DFT results

crystal	symmetry	system	functional	calculated band gap [eV]	experiment
wurtzite GaSb	P63mc	(11-20) surface, 8.5 Å film	DFT (LDA)	0.87	GaSb (P63mc): band gap 0.84 eV (nanostructure, monochromated valence EELS onset)